Calculated properties

HSE predicts that monoclinic MgB2O4 (C2/c) has a calculated band gap E_g of 6.51 eV.
HSE predicts that clinopyroxene MgGeO3 has a calculated band gap E_g of 4.59 eV. In experiments on MgGeO3 (Pbca), the optical gap is 5.68 eV (polycrystal, 295 K, diffuse reflectance).
HSE gives AgGaS2 (P3m1) a calculated band gap E_g of 1.79 eV. In the lab, AgGaS2 (chalcopyrite, I-42d) shows a band gap of 2.69 eV (300 K, direct).
HSE predicts that orthorhombic Li3FeN2 (Ibam) has a calculated band gap E_g of 3.09 eV.